Computed values

compound  symmetry  system  method  remark  result  measured
SnGe₄S₂Se₃  R3m, No. 160  biaxially strained by +2% in the (101̄0) plane  GGA-PBE  -  average volume per atom 24.4 Å3/atom  -
Ti₃Sr₂BaO₉  P4/mmm, No. 123  ε = +3% along [110], all other strain components zero  GGA-PBEsol  -  hole effective mass (harmonic mean over directions) 1.185 m_0; energy difference ΔE with respect to the unstrained lattice 10.37 meV per atom; σ_uniaxial (tensile > 0) 9.324 GPa  -
Co2Ni3Cu2  Cm  +1.6% uniaxial strain along [001]  EAM (force field)  -  average volume per atom 11.3 Å3/atom  -
Ta3NbN4  C2  -  GGA-PBEsol  doubtful  CBM effective mass 0.49 m_0  -
w-boron nitride  P6₃mc, No. 186  -  AM05  -  computed band-gap energy 4.98 eV  BN (hexagonal, P63/mmc): band gap 5.95 eV
Fe6MoO12  P1  -  PBE+U  -  enthalpy of formation -1.71 eV per atom  -
ScTeCl  -  isolated sheet  HSE  -  computed band-gap energy 2.98 eV  -
NiMo  P2/m  -  WC  without LO-TO splitting  highest phonon wavenumber at q = 0 (without LO–TO splitting) 271 cm-1  -
Al₁₀CoMo  R3̄, No. 148  uniaxial strain ∥ [11̄00]: -1.5%  LDA  -  average volume per atom 14.4 Å3/atom  -
Zr₃Si₃N₈  R3, No. 146  -  GGA-PBE  -  average volume per atom 12.0 Å3/atom  -
TaFeTe₄  P2/m, No. 10  -  LDA  -  average volume per atom 23.7 Å3/atom  -
BiNaSe₂  P4/mmm, No. 123  -  PET-OMat-S (machine-learned potential)  -  energy relative to the ordered R3̄m structure 115.2 meV per atom  -
Fe3Sn  P63/mmc  on the lattice of Fe3Ge  GGA-PBEsol  -  net spin moment 1.50 μB per atom  Fe3Sn (P63/mmc): net moment 1.7 μB/atom (at 2 K, by SQUID magnetometry, on a single crystal)
NbZrC₂  R3̄m, No. 166  -  GGA-PBE  -  density of electronic states g(E) within roughly 0.2 eV on either side of the Fermi level 0.325 states/eV per atom; Fermi velocity averaged over the Fermi surface 6.201 10⁵ m/s  -
SnSiGe₂  Pmm2, No. 25  under an applied pressure of 3 GPa  GFN1-xTB (tight binding)  without LO-TO splitting  highest phonon wavenumber at q = 0 (without LO–TO splitting) 361 cm-1  -
Sn2Si4CGe5  P1  -  PET-OMAD-S (machine-learned potential)  -  average volume per atom 21.1 Å3/atom  -
Co₃W₃Ge₂Si  P6̄2m, No. 189  -  r²SCAN  doubtful: it includes the strain energy of another functional's geometry  enthalpy of formation 0.01 eV per atom  -
sphalerite-type cadmium(II) telluride  -  ε = +1% along [001], all other strain components zero  HSE  -  computed band-gap energy 1.12 eV  unstrained CdTe (F-43m): band gap 1.51 eV (single crystal, 300 K, optical absorption)
InGa3S4  P3m1  -  PBE+D3  -  computed band-gap energy 1.25 eV  -
InAl7N8  P3m1  -  PET-OMAD-S (machine-learned potential)  -  enthalpy of formation -1.26 eV per atom  -
1T-SnSe2  P-3m1  -2% uniaxial strain along [1-100]  rev-vdW-DF2  -  energy difference ΔE with respect to the unstrained lattice 2.823 meV per atom; σ_uniaxial (tensile > 0) -1.687 GPa  -
tetragonal hafnium(IV) oxide  -  under an applied pressure of 8 GPa  LDA  -  average volume per atom 10.3 Å3/atom  HfO2 (P21/c) at ambient pressure: volume 11.53 Å³/atom (diffraction)
Sc2O3  R-3c  -1% uniaxial strain along [1-100]  rigid-ion Morse (force field)  -  wavenumber of the lowest-lying optical phonon at the Brillouin zone centre (negative if imaginary) 259.5 cm-1  -
Al₂AsSb  R3m, No. 160  biaxially strained by -1.5% in the (0001) plane  HSE06@PBE  -  computed band-gap energy 1.04 eV  -
MnFe2  Cmme  -  MEAM (force field)  -  wavenumber of the lowest-lying optical phonon at the Brillouin zone centre (negative if imaginary) 51.25 cm-1  -
NiAs-type molybdenum mononitride  P6₃/mmc, No. 194  under biaxial strain of -2.25% in the (112̄0) plane, other dimensions fixed  LDA  -  density of electronic states g(E) within roughly 0.2 eV on either side of the Fermi level 0.439 states/eV per atom; Fermi velocity averaged over the Fermi surface 7.226 10⁵ m/s  -
Bi₂Ni₂Eu  P4/nmm, No. 129  -  PBE+U  -  unit cell dimension a 4.695 Å; lattice parameter c 10.36 Å  -
AlCrTi₄N₂  P6̄m2, No. 187  uniaxial strain ∥ [0001]: -0.5%  GGA-PBEsol  -  unit cell dimension a 2.937 Å; lattice parameter c 13.35 Å; D_calc 4.970 g/cm3; mean nearest-neighbour distance 2.231 Å; minimum first-shell distance around Cr 2.701 Å; maximum first-shell bond length around chromium 2.937 Å  -
hexagonal yttrium sesquioxide  P3̄m1, No. 164  biaxially strained by -1% in the (101̄0) plane  LDA  -  average volume per atom 12.7 Å3/atom  unstrained Y2O3 (Ia-3): volume 14.90 Å³/atom (295 K, diffraction)
Ga₃NP₂  P3m1, No. 156  -  GGA-PBEsol  -  average volume per atom 17.1 Å3/atom  -
TiZrSr₂O₆  P4mm, No. 99  -  GGA-PBEsol  -  average volume per atom 13.2 Å3/atom  -
AgCoZr₂  Amm2, No. 38  biaxially strained by -0.5% in the (010) plane  LDA  -  density of electronic states g(E) within roughly 0.2 eV on either side of the Fermi level 0.876 states/eV per atom; Fermi velocity averaged over the Fermi surface 2.181 10⁵ m/s  -